Task: estimate the r2SCAN result for VCo5Ga4 (P4/mmm).
Answer: average volume per atom 11.8 Å3/atom

Q: What does r2SCAN+rVV10 give for SrPuH2Cl8 (C2/m, #12)?
A: The average volume per atom is 27.0 Å3/atom.

Task: estimate the r2SCAN+rVV10 result for FrCu3SeS (P3m1).
Answer: average volume per atom 28.4 Å3/atom

Task: estimate the r2SCAN result for MgGa (Pmma, #51).
Answer: average volume per atom 18.6 Å3/atom
In the lab, MgGa (I41/a) shows a volume of 19.16 Å³/atom (diffraction).